Calculated properties

cubic perovskite BaRuO3 [Pm-3m], pressurized to 4 GPa by PBE (remark: doubtful) -> atomic volume 13.2 Å³/atom [observed: BaRuO3 (R-3m) at ambient pressure: volume = 13.78 Å³/atom (diffraction)]
niobium titanium oxide NbTi3O8 [P2/m], ε_biax = +1% in the (010) plane by MACE-MPA-0 (machine-learned potential) -> strain-induced change in total energy 1.983 meV per atom, direction-averaged in-plane stress σip (positive for tension) 2.821 GPa
zirconium titanium tin sulfide Zr2TiSnS8 [C2/m], +2.4% (100) biaxial strain, out-of-plane dimension fixed by PBE -> average nearest-neighbour interatomic distance 2.528 Å, shortest Ti–neighbor distance in the first coordination shell 2.475 Å, largest Ti–ligand distance in the first coordination shell 2.479 Å
Ge1 Pt2 Si1 [P2_1/m] by MACE-MPA-0 (machine-learned potential) -> K0 171 GPa
Mo1 Se1 Te1, freestanding sheet by HSE06 (remark: doubtful) -> ionization potential 5.91 eV
hafnium titanium nitride Hf2Ti3N5 [R-3m], +2% [0001] uniaxial strain by PBEsol -> density of states N(E) averaged over approximately EF ± 0.2 eV 0.391 states/eV per atom, strain-induced change in total energy 4.726 meV per atom, uniaxial stress (+ tensile, − compressive) 7.641 GPa
Mo-Ir-Co-Ni compound MoIrCoNi [Pmmm], shear strain of +1.5% between the [100] and [001] directions by PBEsol -> average nearest-neighbour interatomic distance 2.569 Å, shortest Ir–neighbor distance in the first coordination shell 2.569 Å, largest Ir–ligand distance in the first coordination shell 2.630 Å
α-Al2S3 [P6_1], ε_biax = +2% in the (0001) plane by PET-MAD-S 1.6 (machine-learned potential) -> strain-induced change in total energy 3.676 meV per atom, direction-averaged in-plane stress σip (positive for tension) 1.313 GPa
Pb3ZrRu2O9 [Cmmm] by LDA -> density of states N(E) averaged over approximately EF ± 0.4 eV 0.474 states/eV per atom, spin polarisation of the electronic states near the Fermi level -13.72 %, largest local spin magnetic moment μ_spin 0.766 μB
gallium aluminum nitride Ga4AlN5 [R-3m] by PET-MAD-S 1.6 (machine-learned potential) -> K0 251 GPa
Lu2FeO4 [Cmce] by PBE+U -> unit-cell parameter a 5.368 Å, b-axis length 11.72 Å, length of lattice vector c 5.617 Å
potassium titanium sulfide KTiS2 [R-3m], ε_biax = +1.5% in the (11-20) plane by PBE -> atomic volume 21.6 Å³/atom
Ge1 Si1 Ta1 V1 [Pmmm] by PBE -> heat of formation -0.15 eV atom⁻¹
As1 Ga2 P1 [P3m1], ε_biax = +2.4% in the (0001) plane by MACE-MPA-0+D3(BJ) (machine-learned potential) -> lowest Γ-point phonon frequency excluding acoustic modes (imaginary reported as negative) 79.93 cm⁻¹
Pt-Pb compound PtPb4 [Ccce] by WC -> density of states N(E) averaged over approximately EF ± 0.2 eV 0.404 states/eV per atom
Mo2STe3 [P3m1], P3m1 order with 22% unlike pairs by rev-vdW-DF2 -> atomic volume 23.5 Å³/atom
Co1 O4 Te1 [P2_1/c] by PBE+U -> unit-cell parameter a 5.645 Å, b-axis length 4.737 Å, length of lattice vector c 5.647 Å, angle β between the conventional lattice vectors a and c 112.9 degrees [observed: a = 5.564, c = 5.542 Å (dirutile-type monoclinic, single crystal, 298 K, P21/c setting, single-crystal X-ray diffraction, on the paper's own axes)]
NaI [Fm-3m], at 1 GPa by PW91 -> atomic volume 32.8 Å³/atom [observed: NaI (Fm-3m) at ambient pressure: volume = 33.90 Å³/atom (diffraction)]
Zn2SSe [P3m1], -0.75% uniaxial strain along [11-20] by PET-OMat-S (machine-learned potential) -> strain-induced change in total energy 0.297 meV per atom, uniaxial stress (+ tensile, − compressive) -0.598 GPa
Ga6 P1 S4 Sb1 [C2/m] by PET-MAD-S 1.6 (machine-learned potential) -> isotropic shear modulus μ (Hill approximation) 15.41 GPa, aggregate Young's modulus Y (VRH) 42.25 GPa, Poisson's ratio from the Hill-averaged bulk and shear moduli 0.371, aggregate compressional wave velocity VP 3.810 km s⁻¹, aggregate shear-wave velocity VS 1.726 km s⁻¹, θD from elastic constants 218.2 K
thallium indium iodide TlInI2 [P4/mmm] by HSE06 -> theoretical bandgap 1.40 eV
β-In2Se3 [R-3m], ε_biax = +1.5% in the (0001) plane by PBE+D3(BJ) -> unit-cell parameter a 4.030 Å, length of lattice vector c 26.78 Å, crystallographic density Dx 6.171 g cm⁻³, average nearest-neighbour interatomic distance 2.731 Å, shortest Se–neighbor distance in the first coordination shell 2.674 Å, largest Se–ligand distance in the first coordination shell 2.960 Å [observed: unstrained In2Se3 (hexagonal): density = 5.8 g/cm³ (298 K); unstrained In2Se3 (α (rhombohedral, R), R-3m): a = 4.025, c = 28.762 Å]
scandium tantalum oxide ScTaO4 [P-4m2], pressurized to 2.5 GPa by LDA (remark: doubtful) -> electron effective mass m* 0.61 m_0
lutetium silver zinc phosphide LuAgZnP2 [P3m1] by PET-MAD-S 1.6 (machine-learned potential) -> isotropic shear modulus μ (Hill approximation) 19.78 GPa, aggregate Young's modulus Y (VRH) 55.31 GPa, second-order elastic constant C11 152.7 GPa, second-order elastic constant C12 71.76 GPa, second-order elastic constant C13 54.28 GPa, second-order elastic constant C33 151.7 GPa